DFT results

DFT-PBEsol predicts that AuScS2 in R-3m has a single-crystal elastic constant C13 of 65.12 GPa, a single-crystal elastic constant C33 of 268.1 GPa, a single-crystal elastic constant C44 of 6.17 GPa and a Hill-averaged Poisson ratio of 0.385. DFT-PBEsol gives CoNiIn2 in P4/mmm a single-crystal elastic constant C12 of 120.2 GPa, a single-crystal elastic constant C13 of 123.9 GPa, a single-crystal elastic constant C33 of 188.8 GPa, a single-crystal elastic constant C44 of 78.73 GPa, a maximum site-projected spin moment of 0.738 μB and a Hill-averaged Poisson ratio of 0.332. DFT-r2SCAN gives Zr3TiTa4Si4 in I4mm, No. 107 a formation energy per atom of -0.70 eV/atom. r2SCAN+D3(BJ)-ATM predicts that Sc2ZnTiO6 in R-3, No. 148 has a cell volume per atom of 11.1 A^3/atom. PET-OMAD-S (machine-learned potential) predicts that HgPbSn2S3Se in Pm, No. 6 has an incompressibility of 52 GPa. HISS gives Cd7Se3Te4 in R3m, No. 160 a computed bandgap of 1.33 eV. PET-OMat-S (machine-learned potential) gives Fe4Al3Ge in P4/mmm, No. 123 a single-crystal elastic constant C44 of 113.1 GPa, a Hill-averaged Poisson ratio of 0.279, a polycrystalline longitudinal sound velocity of 6.534 km/s, a v_t (polycrystal) of 3.617 km/s and a Debye temperature (elastic) of 525.9 K. DFT-HSE06 predicts that CaTaIr2Al in I-4m2, No. 119 has an incompressibility of 147 GPa. PET-OMat-S (machine-learned potential) gives Ba2Ag3Ga in Pmm2, No. 25 (remark: without LO-TO splitting) an ω_max(Γ) of 140 cm^-1. MACE-MPA-0 (machine-learned potential) gives In4Si3GeO14 in R-3m a formation energy per atom of -2.16 eV/atom. MACE-MPA-0 (machine-learned potential) predicts that RuCu3Al4 in Cmmm, No. 65 (remark: without LO-TO splitting) has an ω_max(Γ) of 354 cm^-1. DFT-PBEsol gives Ba2SrS3 in P-3m1, No. 164 a cell volume per atom of 30.0 A^3/atom. DFT-r2SCAN gives Bi2Se3 in P21/m (-1.5% biaxial strain in the (100) plane) (remark: without LO-TO splitting) an ω_max(Γ) of 179 cm^-1. Experimentally, unstrained Bi2Se3 (R-3m) has a highest zone-centre phonon of 174.5 cm⁻¹ (single crystal, Raman scattering). DFT-PBEsol predicts that ScB3As4 in P-4m2, No. 115 has a cell volume per atom of 16.0 A^3/atom. DFT-PBEsol predicts that Cs2Rb2Br3I in Cmmm has an average high-frequency dielectric constant of 2.691 and a n_avg (long-wavelength limit, mean over directions) of 1.641. DFT-PBEsol gives Zn2Ga3ScO8 in R-3m, No. 166 a single-crystal elastic constant C13 of 111.9 GPa, a single-crystal elastic constant C33 of 308.1 GPa, a single-crystal elastic constant C44 of 66.90 GPa, a Hill-averaged Poisson ratio of 0.313, a polycrystalline longitudinal sound velocity of 6.998 km/s and a v_t (polycrystal) of 3.653 km/s. TPSS gives Cd5Hg2S6Se in Imm2, No. 44 (+2% uniaxial deformation along [100]) a computed minimum direct band gap of 0.519 eV. vdW-DF-cx gives CdAl2SeTe3 in P1, No. 1 (remark: doubtful: it includes the strain energy of another functional's geometry) a formation energy per atom of -0.49 eV/atom. DFT-PBEsol predicts that Cu2Se (copper(I) selenide) in Pn-3m, No. 224 has a highest zone-center phonon frequency of the computed cell of 345.5 cm^-1. M06-SX gives InAlPSb in P-4m2, No. 115 a computed bandgap of 0.89 eV. DFT-HSE06 gives Ba4Sr2Te5S in Cm, No. 8 a calculated density of 4.864 g/cc, an average nearest-neighbor distance of 3.344 Å, a length of lattice vector a of 25.08 Å, a lattice parameter b of 4.814 Å, a c of 8.359 Å and a β angle of the conventional unit cell of 109.4 °. DFT-r2SCAN predicts that Y4Au3Li in P4/mmm, No. 123 has a DOS near E_F (about ±0.2 eV) of 0.571 states/eV per atom. DFT-r2SCAN gives Sn5Si7 in Cm, No. 8 (at a pressure of 1.5 GPa) a computed bandgap of 0.00 eV. DFT-HSE06 predicts that Ca2SiSe5 in Cm, No. 8 (remark: doubtful) has a directionally averaged hole effective mass (harmonic mean) of 0.635 m_e. rev-vdW-DF2 predicts that Y2B in R-3m, No. 166 has a DOS near E_F (about ±0.2 eV) of 1.783 states/eV per atom and a mean Fermi velocity ⟨v_F⟩ of 1.760 10⁵ m/s. DFT-PBEsol gives Be3Cd3S5Se in P3m1, No. 156 a static relative permittivity of 9.1. DFT-r2SCAN gives TiTaNi in Fmmm, No. 69 a bulk resistivity at room temperature of 62.1 μΩ cm. DFT-r2SCAN predicts that PdTeSe in P21/c, No. 14 (-0.8% uniaxial deformation along [010]) has a DOS near E_F (about ±0.4 eV) of 0.479 states/eV per atom. DFT-r2SCAN gives VRh2Ir in P4/mmm, No. 123 a calculated density of 13.75 g/cc, an average nearest-neighbor distance of 2.665 Å, a length of lattice vector a of 3.769 Å, a c of 3.817 Å and a mean distance between the iridium site and the 12 closest atoms of 2.677 Å. HSE06+D3 gives OsO4 (osmium tetroxide) in I-42m, No. 121 (at a pressure of 6 GPa) a computed minimum direct band gap of 4.426 eV. DFT-HSE06 predicts that Sn5CdS6 in C2/m, No. 12 has a computed bandgap of 0.57 eV. DFT-HSE06 predicts that ZrAuIn in P63mc has a computed bandgap of 0.00 eV.